Relaxed structures from a DFT study of Pt on Ca's site in CaF2 (Fm-3m)

They can include metastable forms and reference structures, such as a clean host or a free molecule. Learned potentials proposed many of the starting structures, and made any amorphous part.

A periodic cell (Ca19F40Pt), relaxed in HSE06 with forces of up to 0.14 eV/Å left:
60
Lattice="-2.7192 5.4383 8.1575 8.1575 5.4383 2.7192 -8.1575 5.4383 -2.7192" pbc="T T T"
F -4.122 4.08 -1.363
F -6.777 6.833 -1.398
F -4.122 6.796 -1.363
Ca -2.74 2.726 -0.078
Ca -2.74 8.15 -0.078
Ca -0.006 5.437 -0.001
Ca -5.35 5.438 0.065
Pt 0 10.877 1.207
F -4.065 4.074 1.346
F -6.776 6.814 1.318
F -4.065 6.801 1.346
F -1.386 9.487 1.329
F 1.38 9.481 1.322
F -1.366 4.059 1.369
F 1.342 4.068 1.38
F 4.019 4.084 1.351
F -1.366 6.817 1.368
F 1.341 6.808 1.38
F 4.019 6.792 1.351
F -4.048 9.518 1.375
Ca -2.716 5.438 2.723
Ca 2.729 5.438 2.722
Ca -5.411 8.157 2.739
Ca -0.002 2.832 2.807
Ca -0.002 8.043 2.808
Ca -2.807 10.876 2.825
F -4.062 6.793 4.033
F 6.771 6.827 4.048
F -9.398 9.398 4.005
F -1.359 9.495 4.048
F 1.382 9.5 4.037
F -1.359 12.258 4.048
F -1.356 4.109 4.074
F 1.38 4.093 4.113
F -1.356 6.767 4.074
F 1.38 6.783 4.113
F 4.11 6.796 4.095
F -6.734 9.51 4.099
F -4.066 9.511 4.114
F -4.066 12.241 4.114
Ca -0.009 10.876 5.409
Ca -0.029 5.438 5.541
Ca -2.727 8.1 5.502
Ca 2.746 8.157 5.458
Ca -5.437 10.876 5.457
Ca -2.727 13.653 5.502
F -4.209 6.903 6.703
F -1.24 6.916 6.724
F 1.424 6.804 6.818
F 1.37 9.529 6.753
F 4.096 9.521 6.753
F -4.091 9.551 6.819
F -1.366 9.561 6.786
F -4.091 12.202 6.82
F -1.367 12.192 6.787
F 1.37 12.224 6.753
Ca 0.016 8.201 8.075
Ca 0.016 13.552 8.075
Ca 2.761 10.876 8.178
F 3.948 9.411 9.423

A periodic cell (Ca19F40Pt), relaxed in DD-RSH-CAM with forces of up to 0.14 eV/Å left:
60
Lattice="-2.7192 5.4383 8.1575 8.1575 5.4383 2.7192 -8.1575 5.4383 -2.7192" pbc="T T T"
F -6.642 6.929 -1.236
Ca -5.472 5.439 -0.014
Ca 0.006 5.439 0.003
Ca -2.735 2.761 0.076
Ca -2.735 8.117 0.076
F 1.372 4.117 1.334
F 1.372 6.76 1.334
F -4.148 9.513 1.334
F -4.085 4.089 1.402
F -1.352 4.125 1.366
F -6.813 6.794 1.412
F -4.085 6.788 1.402
F -1.353 6.752 1.366
F -1.505 9.375 1.462
F 1.515 9.386 1.483
Ca -2.699 10.877 2.623
Ca 0.008 2.67 2.663
Ca -2.706 5.439 2.742
Ca 2.716 5.439 2.696
Ca -5.463 8.158 2.696
Ca 0.008 8.208 2.663
F 1.346 4.076 4.044
F 1.346 6.802 4.044
F -4.1 9.531 4.044
F -4.1 12.223 4.044
F -1.363 4.061 4.113
F -4.1 6.812 4.119
F -1.363 6.816 4.113
F 4.01 6.803 4.053
F -9.5 9.5 4.102
F -6.828 9.52 4.059
F -1.363 9.549 4.091
F 1.344 9.522 4.132
F -1.363 12.205 4.091
F 6.653 6.941 4.181
Ca 0.097 5.439 5.33
Ca -2.717 8.278 5.346
Ca -2.717 13.476 5.346
Ca 2.694 8.158 5.415
Ca -5.449 10.877 5.436
Ca -0.002 10.877 5.432
F -4.09 6.82 6.824
F -1.342 6.816 6.821
F 1.329 6.796 6.779
F -6.731 9.522 6.801
F -4.057 9.507 6.772
F -1.355 9.498 6.787
F 1.346 9.513 6.811
F 4.058 9.504 6.838
F -6.731 12.232 6.801
F -4.057 12.247 6.772
F 1.346 12.241 6.811
F -1.355 12.256 6.787
Pt -2.719 5.439 6.939
Ca 2.622 10.877 8.086
Ca 0.019 8.165 8.231
Ca 0.019 13.589 8.231
F 1.4 9.52 9.514
F 4.068 9.495 9.544
F 1.4 12.233 9.514
